{"formula": "Ag3Cu3Sn2", "sg": "Pm", "case": "+1.5% uniaxial strain along [010]", "xc": "LDA", "volume [Å³/atom]": 15.6}
{"formula": "InGa3As4", "sg": "Amm2", "xc": "r2SCAN", "volume [Å³/atom]": 24.2}
{"formula": "rhombohedral Nb3V2CN4", "sg": "R-3m, No. 166", "xc": "LDA", "volume [Å³/atom]": 9.6}
{"formula": "B2 RuGa", "sg": "Pm-3m", "observed": "volume 13.64 Å³/atom (diffraction)", "xc": "PBE", "volume [Å³/atom]": 13.9}
{"formula": "orthorhombic Sn2CTe6", "sg": "C222, No. 21", "case": "external pressure of 1 GPa", "xc": "PET-OMat-S (machine-learned potential)", "volume [Å³/atom]": 42.8}
{"formula": "AlBCTe", "sg": "P3m1", "xc": "r2SCAN+rVV10", "volume [Å³/atom]": 15.2}
{"formula": "HfTa2WC4", "sg": "R3m", "case": "-1% biaxial strain in the (0001) plane", "xc": "PBEsol", "volume [Å³/atom]": 10.9}
{"formula": "orthorhombic AgCuAu2Sn2", "sg": "Immm, No. 71", "case": "(010)-plane biaxial strain: +1%", "xc": "PBE", "volume [Å³/atom]": 20.0}
{"formula": "Ag5CoSi2O8", "sg": "C2", "xc": "PBE+U", "volume [Å³/atom]": 14.2}
{"formula": "B2 VRu", "case": "(001)-plane biaxial strain: +2%", "observed": "unstrained VRu (Pm-3m): volume 13.50 Å³/atom (diffraction)", "xc": "SevenNet-l3i5 (machine-learned potential)", "volume [Å³/atom]": 13.9}
{"formula": "trigonal ordered W0.5Mo0.5SeTe", "sg": "P3m1, No. 156", "xc": "PBE+D3(BJ)", "volume [Å³/atom]": 21.9}
{"formula": "tetragonal calcium zirconate (CaZrO3)", "sg": "P4mm, No. 99", "observed": "CaZrO3 (Pm-3m): volume 12.99 Å³/atom (diffraction)", "xc": "SevenNet-0 (machine-learned potential)", "volume [Å³/atom]": 14.9}
{"formula": "cubic ordered Ba0.5Sr0.5ZrO3", "sg": "Fm-3m, No. 225", "xc": "PBEsol", "volume [Å³/atom]": 14.4}
{"formula": "trigonal In2Ga3AlN6", "sg": "P3m1, No. 156", "xc": "GFN1-xTB (tight binding)", "volume [Å³/atom]": 14.2}
{"formula": "ilmenite-type LiNbO3", "sg": "R-3", "observed": "volume 11.26 Å³/atom (diffraction)", "xc": "PET-OMAD-S (machine-learned potential)", "volume [Å³/atom]": 11.0}
{"formula": "trigonal ordered In0.75Ga0.25Se0.75S0.25", "sg": "P3m1, No. 156", "xc": "PET-OMat-S+D3(BJ) (machine-learned potential)", "volume [Å³/atom]": 27.3}
{"formula": "rhombohedral antimony", "sg": "R-3m, No. 166", "case": "external pressure of 4.5 GPa", "observed": "Sb (R-3m) at ambient pressure: volume 30.14 Å³/atom (diffraction)", "xc": "revTPSS", "volume [Å³/atom]": 27.6}
{"formula": "monoclinic KSrAu2Al2", "sg": "Cm, No. 8", "xc": "PBE", "volume [Å³/atom]": 25.2}
{"formula": "BiTeCl", "sg": "P63mc", "case": "+4.5% biaxial strain in the (0001) plane", "xc": "PBE+D3(BJ)", "volume [Å³/atom]": 33.2}
{"formula": "rhombohedral ordered InTe0.5Se0.5", "sg": "R3m, No. 160", "xc": "PBE+D3(BJ)", "volume [Å³/atom]": 32.3}
{"formula": "rhombohedral Zn2HfSnO6", "sg": "R3, No. 146", "case": "(10-10)-plane biaxial strain: -0.8%", "xc": "PBE", "volume [Å³/atom]": 11.7}
{"formula": "monoclinic Al6PAs5", "sg": "Pm, No. 6", "case": "(001)-plane biaxial strain: -3%", "xc": "GFN1-xTB (tight binding)", "volume [Å³/atom]": 20.7}
{"formula": "HgAl2Te4", "sg": "I-4", "case": "at 4 GPa", "xc": "LDA", "volume [Å³/atom]": 27.9}
{"formula": "2H-germanium", "case": "+0.8% [11-20] uniaxial strain", "observed": "unstrained Ge (Fd-3m): volume 22.64 Å³/atom (298 K, diffraction)", "xc": "GFN1-xTB (tight binding)", "volume [Å³/atom]": 24.4}